First-principles data

rock-salt sodium iodide by GW (G₀W₀@PBE) => calculated smallest direct gap 5.602 eV; vs experiment: band gap = 5.8 eV
Ge5SiN8 in Pm, +1% uniaxial strain along [010], other dimensions held by PBEsol => mean electron mass 0.28 m_e
SnSSe in P21/m, -0.8% biaxial strain in the (100) plane by PBE+D3(BJ) => calculated band gap 0.58 eV; vs experiment: SnSSe (alloy, P-3m1): band gap = 1.59 eV (nanostructure, diffuse reflectance)
Mg3Ag4In in R-3m, +1% biaxial strain in the (0001) plane by PBE => calculated band gap 0.00 eV